Calculated properties

| Compound | Space group | System | experiment | Theory | Remark | Result |
|---|---|---|---|---|---|---|
| PtS3SnTe | #8 | phosphorus dopant on a tellurium site (P(Te)) (site 1 of 2), 1/4 substitution | - | rVV10 | - | substitution energy 0.7 eV |
| ordered Rb0.8K0.2H (11-20) surface | #166 | film thickness 6.2 Å | - | DFT-PBEsol | - | ionization energy 3.1 eV |
| famatinite-type AsCu3Se4 | - | cadmium dopant on an arsenic site (Cd(As)), 1/4 substitution | - | DFT-HSE06 | doubtful: it includes the strain energy of another functional's geometry | substitution energy 0.4 eV |
| MgTe (magnesium telluride) | #136 | - | - | SOGGA | doubtful: the cell is unstable against strain in DFT | elastic constant C11 22.25 GPa; elastic constant C12 39.52 GPa; elastic constant C13 30.66 GPa; elastic constant C33 59.05 GPa; elastic constant C44 9.04 GPa |
| As2Be | #15 | antimony dopant on an arsenic site (Sb(As)) (site 2 of 5), 1/16 substitution | - | DFT-r2SCAN | - | substitution energy 0.5 eV |
| BaEuFe2O5 | P4/mmm | - | - | HISS | not the ground state | largest spin moment on one atom 5.953 μB |
| Li5PbNb2O8 | P2 | far pair | - | TM | doubtful: it includes the strain energy of another functional's geometry | interaction energy of the pair (negative for attraction) -0.628 eV |
| HfZr4Se10 | C2/m | - | - | r2SCAN+D3(BJ) | - | lattice constant a 13.98 Å; lattice constant b 3.779 Å; lattice constant c 14.47 Å |
| Bi2C3N6 | #167 | - | - | DFT (LDA) | doubtful: it includes the strain energy of another functional's geometry | formation energy 0.1 eV/atom |
| Ba3Fe2O5Te | #123 | nitrogen dopant on an oxygen site (N(O)) (site 2 of 2), 1/15 substitution | - | DFT-r2SCAN | not the ground state; doubtful: the cells may differ in a second way, such as a distortion that only some of them made, so their differences needn't come from the stated change | density of states within about 0.4 eV of the Fermi level 0.270 states/eV per atom; spin polarisation near the Fermi level -40.39 % |
| CeIrSb | #62 | - | - | DFT-PBEsol | - | volume 21 Å³/atom |
| Ti5VIr6 | Immm | - | - | PET-OMat-S (machine-learned potential) | - | bulk modulus 223 GPa |
| CuGa3Pt2 | #167 | neutral antisite copper on the gallium sublattice (Cu(Ga)), 24 atoms per supercell, pure elements as reference | - | DFT-PBEsol | - | formation energy 1.4 eV |
| CsFeO8S2 | #147 | neutral oxygen vacancy defect (v(O)) (2-fold site), 36 atoms per supercell | - | PBEsol+DMFT | not the ground state | largest lasting moment of a d shell in the paramagnet 4.732 μB; largest instantaneous moment of a d shell 4.757 μB |
| Na3Bi (sodium bismuthide) | #165 | (10-10) surface plane, film thickness 13.5 Å | Na3Bi (P63/mmc): band gap = 0.36 eV (film, 1 layer, 5 K, scanning tunnelling spectroscopy) | vdW-DF2 | - | calculated band gap 0.0 eV |
| Co3Ni2 | R-3m | - | Co0.6Ni0.4 (alloy, Fm-3m): saturation moment per atom = 1.33 μB | GAM | - | net magnetic moment 1.3 μB/atom |